Bi [P21/m]; r2SCAN; volume 36.1 Å³ per atom [experiment: Bi (R-3m): volume 35.39 Å³/atom (diffraction)]
CsLiCo2Si4O10F2 [C2/m, monoclinic]; r²SCAN+U+rVV10; volume 12.4 Å³ per atom
CuHgO(SO4) [C2/c, monoclinic]; r2SCAN; volume 12.7 Å³ per atom
Sr3WCr2MnCu2 [P3m1]; r2SCAN; volume 25.2 Å³ per atom
ScMoN2 [R-3, rhombohedral]; r2SCAN; volume 11.0 Å³ per atom
Cs4Sb2IBrCl10 [P4/mmm, tetragonal]; HSEsol; volume 33.4 Å³ per atom
SrSn2 [P-3m1]; r²SCAN+rVV10; volume 32.5 Å³ per atom
TaNb3Mn8Sn4 [Pm-3m, cubic]; PBEsol; volume 14.2 Å³ per atom
Ca4SnO5 [C2/m, monoclinic]; r2SCAN; volume 15.1 Å³ per atom
Co3AuO6 [P21/c, monoclinic], without spin polarization; r²SCAN+U; volume 9.4 Å³ per atom
Y4Co3MnO14 [R-3m, rhombohedral]; r²SCANh; volume 10.7 Å³ per atom
HfTaOs4Al2 [P4/mmm]; r2SCAN; volume 15.1 Å³ per atom
Ni2Bi [I4/mmm, tetragonal]; r²SCAN+rVV10; volume 15.1 Å³ per atom
WOs7 [P-6m2]; r2SCAN; volume 14.2 Å³ per atom
YC [I-42d]; r²SCAN+rVV10; volume 16.0 Å³ per atom
vanadium arsenide [Cmcm, orthorhombic]; r2SCAN; volume 16.4 Å³ per atom